According to r²SCAN, Ti5Ga3 (P63/mcm) has a largest site-resolved magnetic moment of 0.47 μ_B, a net magnetization of 0.16 T, an unsigned degree of spin polarisation at E_F of 44 % and an energy change from FM to the most stable non-FM ordering of 8 meV per magnetic atom.

According to r²SCAN+U, Co₃Fe₂F₁₅ (P1̄, triclinic) has a largest site-resolved magnetic moment of 4.05 μ_B, a net magnetization of 0.00 T and an energy change from FM to the most stable non-FM ordering of -179 meV per magnetic atom.

At the r²SCAN level, GdReC₂ (P6₃/mmc, hexagonal) shows a largest site-resolved magnetic moment of 6.89 μ_B, a net magnetization of 1.65 T, an unsigned degree of spin polarisation at E_F of 27 % and an energy change from FM to the most stable non-FM ordering of 1 meV per magnetic atom.

According to r²SCAN, Ca2CuFeO3S (P4/nmm) has a largest site-resolved magnetic moment of 3.60 μ_B, a net magnetization of 0.00 T and an energy change from FM to the most stable non-FM ordering of -283 meV per magnetic atom. Measurements on Ca2CuFeO3S (P-42m) find an ordered moment of 3.78 μB (for Fe, 8 K, neutron powder diffraction).

According to r²SCAN, RbNiFeF₆ (F4̄3m, cubic) has a largest site-resolved magnetic moment of 3.99 μ_B and a net magnetization of 0.28 T.

According to r²SCAN+U+rVV10, MoReCl₇ (P2/c, monoclinic) has a largest site-resolved magnetic moment of 2.14 μ_B, a net magnetization of 0.00 T and an energy change from FM to the most stable non-FM ordering of -30 meV per magnetic atom.

At the r²SCAN level, Sr₂IrO₄ (I4/mmm, tetragonal) shows a largest site-resolved magnetic moment of 0.42 μ_B, a net magnetization of 0.11 T, an unsigned degree of spin polarisation at E_F of 64 % and an energy change from FM to the most stable non-FM ordering of 0.0 meV per magnetic atom. Experiment gives Sr2IrO4 (I41/acd) a saturation moment per atom of 0.02 μB (weak ferromagnetic moment from spin canting, approximate). Experiment gives Sr2IrO4 (single-layer Ruddlesden-Popper, tetragonal, I41/acd) an ordered moment of 0.29 μB (for Ir, neutron powder diffraction).

At the GGA-PBE level, NpRh₂Sb₂ (I4/mmm, tetragonal) shows a largest site-resolved magnetic moment of 3.98 μ_B, a net magnetization of 0.00 T, an unsigned degree of spin polarisation at E_F of 0.0 % and an energy change from FM to the most stable non-FM ordering of -41 meV per magnetic atom.

At the r²SCAN level, Ni₂TeBr₂ (R3m, rhombohedral) shows a largest site-resolved magnetic moment of 1.22 μ_B and a net magnetization of 0.00 T.

At the r²SCAN level, Li₁₀Ag₂O₇ (I4̄m2, tetragonal) shows a largest site-resolved magnetic moment of 0.32 μ_B and an energy change from FM to the most stable non-FM ordering of -24 meV per magnetic atom.

At the r²SCAN level, PaRh2Ga (Fm-3m) (remark: the magnetic order is undecided) shows a largest site-resolved magnetic moment of 0.27 μ_B, a net magnetization of 0.06 T, an unsigned degree of spin polarisation at E_F of 2 % and an energy change from FM to the most stable non-FM ordering of 4 meV per magnetic atom.

At the r²SCAN level, MnC₃S (C2/m, monoclinic) shows a largest site-resolved magnetic moment of 4.17 μ_B, a net magnetization of 0.00 T, an unsigned degree of spin polarisation at E_F of 0.0 % and an energy change from FM to the most stable non-FM ordering of -185 meV per magnetic atom.

According to r²SCAN+U, Na2Li2Cr3F12 (P42/n) (remark: the magnetic order is undecided) has a largest site-resolved magnetic moment of 3.13 μ_B, a net magnetization of 0.55 T and an energy change from FM to the most stable non-FM ordering of 0.0 meV per magnetic atom.

At the r²SCAN+U level, SrMnO3 (P63mc) shows a largest site-resolved magnetic moment of 2.52 μ_B, a net magnetization of 0.00 T and an energy change from FM to the most stable non-FM ordering of -103.8 meV per magnetic atom. In the lab, SrMnO3 (cubic, Pm-3m) shows an ordered moment of 2.6 μB (for Mn, 77 K).

According to r²SCAN, NaLaNiWO₆ (P2₁, monoclinic) has a largest site-resolved magnetic moment of 1.64 μ_B, a net magnetization of 0.00 T and an energy change from FM to the most stable non-FM ordering of -11 meV per magnetic atom.

At the HSE level, MnTcO3 (R-3) shows a largest site-resolved magnetic moment of 4.09 μ_B and a net magnetization of 0.41 T.

At the r²SCAN+rVV10 level, RuIF₅ (P1̄, triclinic) shows a largest site-resolved magnetic moment of 1.52 μ_B, a net magnetization of 0.00 T and an energy change from FM to the most stable non-FM ordering of -4.6 meV per magnetic atom.

At the GGA-PBE level, CoCr2O7 (C2) shows a largest site-resolved magnetic moment of 2.34 μ_B, a net magnetization of 0.00 T and an energy change from FM to the most stable non-FM ordering of -5 meV per magnetic atom.

At the r²SCAN+U level, Rb₂LiVF₆ (Fm3̄m, cubic) (remark: the magnetic order is undecided) shows a largest site-resolved magnetic moment of 1.55 μ_B, a net magnetization of 0.17 T and an energy change from FM to the most stable non-FM ordering of 0.0 meV per magnetic atom.

According to r²SCAN, Na₂CuBr₄ (C2/m, monoclinic) has a largest site-resolved magnetic moment of 0.51 μ_B, a net magnetization of 0.00 T and an energy change from FM to the most stable non-FM ordering of -2 meV per magnetic atom.

According to r²SCAN+U, orthorhombic perovskite CaCrO₃ has a largest site-resolved magnetic moment of 1.63 μ_B, a net magnetization of 0.00 T and an energy change from FM to the most stable non-FM ordering of -27 meV per magnetic atom. In the lab, it shows an ordered moment of 1.09 μB (orthorhombic perovskite, for Cr).

According to r²SCAN+U, MnTaO₃F (Cc, monoclinic) has a largest site-resolved magnetic moment of 4.11 μ_B, a net magnetization of 0.00 T and an energy change from FM to the most stable non-FM ordering of -13 meV per magnetic atom.

According to r²SCAN, La₂MgRuO₆ (R3̄, rhombohedral) has a largest site-resolved magnetic moment of 1.15 μ_B, a net magnetization of 0.19 T and an energy change from FM to the most stable non-FM ordering of 6 meV per magnetic atom.

According to r²SCAN+U, Ba₂NiNbO₆ (R3̄m, rhombohedral) has a largest site-resolved magnetic moment of 1.72 μ_B, a net magnetization of 0.00 T and an energy change from FM to the most stable non-FM ordering of -1 meV per magnetic atom.

According to r²SCAN+U, Rb₄Ni₃PtF₁₂ (P4/mmm, tetragonal) has a largest site-resolved magnetic moment of 1.75 μ_B and a net magnetization of 0.00 T.

According to r²SCAN, Li₂BaRh₂ (I4/mmm, tetragonal) has a largest site-resolved magnetic moment of 0.54 μ_B, a net magnetization of 0.13 T, an unsigned degree of spin polarisation at E_F of 60 % and an energy change from FM to the most stable non-FM ordering of 5 meV per magnetic atom.

At the r²SCAN level, Sc₂NiAs (Fm3̄m, cubic) shows a largest site-resolved magnetic moment of 0.09 μ_B, a net magnetization of 0.05 T, an unsigned degree of spin polarisation at E_F of 40 % and an energy change from FM to the most stable non-FM ordering of 0.0 meV per magnetic atom.

At the GGA-PBE level, GdRhBe (Pnma, orthorhombic) shows a largest site-resolved magnetic moment of 6.97 μ_B, a net magnetization of 0.00 T, an unsigned degree of spin polarisation at E_F of 0.0 % and an energy change from FM to the most stable non-FM ordering of -3 meV per magnetic atom.

At the r²SCAN+U level, CaFe2O4-type LiFeTiO₄ shows a largest site-resolved magnetic moment of 4.00 μ_B, a net magnetization of 0.00 T and an energy change from FM to the most stable non-FM ordering of -1 meV per magnetic atom. When LiFeTiO4 (spinel, Fd-3m) is measured, the saturation moment per atom is 0.02 μB (quenched from 1000 °C).

At the r²SCAN level, hexagonal FeGe (P6/mmm, hexagonal) (remark: the magnetic order is undecided) shows a largest site-resolved magnetic moment of 2.34 μ_B, a net magnetization of 0.00 T, an unsigned degree of spin polarisation at E_F of 0.0 % and an energy change from FM to the most stable non-FM ordering of -0.7 meV per magnetic atom. In experiments on it, the ordered moment is 1.7 μB (hexagonal, for Fe, neutron diffraction). In experiments on FeGe (B20, P213), the saturation moment per atom is 0.5 μB (bulk, field-saturated helimagnet).

At the GGA-PBEsol level, K₂MnF₅ (P1̄, triclinic) (remark: the magnetic order is undecided) shows a largest site-resolved magnetic moment of 3.10 μ_B, a net magnetization of 0.36 T and an energy change from FM to the most stable non-FM ordering of 0.0 meV per magnetic atom.

According to r²SCAN, RbNaFe₂O₄ (P2₁, monoclinic) has a largest site-resolved magnetic moment of 3.51 μ_B, a net magnetization of 0.00 T and an energy change from FM to the most stable non-FM ordering of -456 meV per magnetic atom.